{"formula": "AuScO2", "sg": "P63/mmc", "xc": "r2SCAN", "optical dielectric constant calculated with r2SCAN": 6.61}
{"formula": "spinel CuCo2S4(100) slab", "xc": "r2SCAN", "r2SCAN-calculated energy of nondissociative adsorption of H2 [eV]": -0.22}
{"formula": "ZrTiIr(201) slab", "sg": "Pnma", "xc": "r2SCAN", "work function Φ [eV]": 3.49}
{"formula": "Ge4Se9", "sg": "Pca21", "xc": "r2SCAN", "optical dielectric constant calculated with r2SCAN": 6.10}
{"formula": "Pb2TeS", "sg": "R-3m", "xc": "r2SCAN", "shear modulus μ [GPa]": 28, "Young modulus [GPa]": 71}
{"formula": "Ag2SiO3", "sg": "P212121", "case": "neutral vacant O site", "xc": "r2SCAN+rVV10", "total magnetic moment change ΔM upon vacancy formation [μB]": 0.00}
{"formula": "Ti5O(311) slab", "sg": "C2/c", "xc": "r2SCAN", "DFT-r2SCAN CO adsorption energy [eV]": -4.484}
{"formula": "V3C(10-11) slab", "sg": "P6322", "xc": "r2SCAN", "work function Φ [eV]": 3.66}
{"formula": "AuCu3-type NpGa3", "xc": "r2SCAN", "net spin moment [μB/atom]": 0.00}
{"formula": "Ag2BeSnTe4(110) slab", "sg": "I-4", "xc": "r2SCAN+rVV10", "surface formation energy [J m-2]": 0.56}
{"formula": "TbRuCu", "sg": "Imma", "xc": "r2SCAN", "E_f [eV/atom]": -0.32}
{"formula": "LiCuIn4(312) slab", "sg": "I422", "xc": "r2SCAN", "surface formation energy [J m-2]": 0.53}
{"formula": "Ag2Ga2TeSe3", "sg": "C2", "xc": "r2SCAN+rVV10", "crystal density [g/cm3]": 5.77, "energy above the lowest-energy combination of other phases [meV/atom]": 10, "cohesion energy [eV/atom]": 3.31}
{"formula": "CuCrP2Se6", "sg": "C2", "xc": "r2SCAN+rVV10", "E_f [eV/atom]": -0.34}
{"formula": "CdZn7Se8", "sg": "F-43m", "xc": "HSE06", "calculated band gap including spin-orbit coupling [eV]": 2.13}
{"formula": "Sn3Te2Se", "sg": "P-3m1", "case": "(10-11) surface", "xc": "r2SCAN+rVV10", "surface formation energy [J m-2]": 0.36}
{"formula": "Al2TeSe4", "sg": "I4/m", "case": "(110) surface", "xc": "r2SCAN+rVV10", "surface formation energy [J m-2]": 0.37}
{"formula": "FeSi-type RuSi", "sg": "P213", "case": "Rh on Ru's site", "xc": "the study of a defect (r2SCAN, against HSE06's band edges)", "defect formation energy at mid-gap under the most favorable growth conditions [eV]": 0.33}
{"formula": "LiAu3Ga", "sg": "P213", "xc": "r2SCAN", "crystal density [g/cm3]": 13.39, "energy above the lowest-energy combination of other phases [meV/atom]": 94, "cohesion energy [eV/atom]": 3.18, "DOS at the Fermi level [per eV per atom]": 0.32}
{"formula": "stannite CuZn2InSe4", "case": "neutral vacant Se site, Se-rich", "xc": "HSE06", "energy of formation [eV]": 2.88}
{"formula": "FeSi-type ReSi(211) slab", "xc": "PBEsol", "surface formation energy [J m-2]": 2.82}
{"formula": "NaInTe2", "sg": "I-42d", "xc": "r2SCAN+rVV10", "E_f [eV/atom]": -0.71}
{"formula": "RbBiS2(10-11) slab", "sg": "R-3m", "xc": "r2SCAN+rVV10", "surface formation energy [J m-2]": 0.42}
{"formula": "FeWO4", "sg": "P-1", "xc": "r2SCAN+U", "volume [Å³ per atom]": 11.3, "expt.": "FeWO4 (P2/c): volume 11.25 Å³/atom (diffraction)"}
{"formula": "Be8Sn7SiAs12P4(2-10) slab", "sg": "P1", "xc": "r2SCAN", "remark": "may be polar", "surface formation energy [J m-2]": 0.93}
{"formula": "AuZn3", "sg": "P63/mmc", "case": "(10-10) surface", "xc": "r2SCAN", "work function Φ [eV]": 4.43}
{"formula": "La3Pd4", "sg": "R-3", "case": "(3-2-12) surface", "xc": "r2SCAN", "work function Φ [eV]": 2.99}
{"formula": "Sr7Al16GeSi16O64", "sg": "P1", "xc": "r2SCAN", "volume [Å³ per atom]": 13.6}
{"formula": "BaTa2Nb2O6", "sg": "P4/mmm", "xc": "r2SCAN", "shear modulus μ [GPa]": 131, "Young modulus [GPa]": 328}
{"formula": "RuMo17N36", "sg": "Cm", "xc": "HSE06", "calculated bandgap energy [eV]": 0.69}
{"formula": "PrIr2Zn4", "sg": "P42/mnm", "xc": "r2SCAN+rVV10", "elongation of the equilibrium morphology": 1.08, "flatness of the Wulff polyhedron": 1, "largest {hkl} Wulff area fraction [%]": 45, "area-weighted mean surface energy from the Wulff construction [J m-2]": 1.54, "formation energy at a particle size of 5 nm [eV/atom]": -0.217, "sphericity of the Wulff shape": 0.96}
{"formula": "Li2In2SiSe6", "sg": "Cc", "xc": "r2SCAN+rVV10", "E_f [eV/atom]": -0.89}